First-principles data

formula  space group  lab value  functional  atomic volume [Å3/atom]
Sc₃Ir₂  P3̄m1  -  r²SCAN  19.5
Mg₅Au₄Ge  P4/mmm  -  r²SCAN  17.8
cubic GaSb  -  -  r2SCAN+rVV10  28.4
Ti8Rh7Al15  Imm2  -  r²SCAN  15.0
C14 ZrAl₂  P6₃/mmc  -  r²SCAN  17.6
Zn₄O₃S  Pmn2₁  -  r²SCAN  13.5
Li₇TaO₆  P1  -  r²SCAN  8.9
G-phase Zr₆Co₁₆Si₇  -  -  r²SCAN  12.7
BaPdS₂  Cmcm  -  r2SCANh  25.8
Co₁₀Ge₃O₁₆  R3̄m  volume = 10.18 Å³/atom (295 K, diffraction)  r2SCAN+U  10.2
double perovskite LiLa₂MoO₆  -  volume = 12.54 Å³/atom (295 K, diffraction)  r2SCAN+U  12.6
Fe₅Co₆Ge  Immm  -  r²SCAN  11.5
Sc₃TaN₄  P6₃/mmc  -  r²SCAN  11.0
KReO₄  I4₁/a  volume = 16.92 Å³/atom (diffraction)  r²SCAN  16.9
Li₅PS  P6₃/mmc  -  r²SCAN  15.1
RbTl₂Bi  Fm3̄m  -  r2SCAN+rVV10  33.5
La2NiCu3  Pmm2  -  r²SCAN  20.2
TbThC  R3m  -  optB86b-vdW  23.4
TiPo  P6₃/mmc  volume = 22.66 Å³/atom (diffraction)  r²SCAN  26.2
V₆AlGe  Pm3̄  -  r²SCAN  13.5
4H-SrMnO3  P63/mmc  volume = 11.64 Å³/atom (diffraction)  r2SCAN+U  11.7
V₂FeSi  Ama2  -  r²SCAN  12.1
Ti3Sn7O20  Cmmm  -  HSE06  11.5
SrAg₃As₂  C2/m  -  r²SCAN  21.5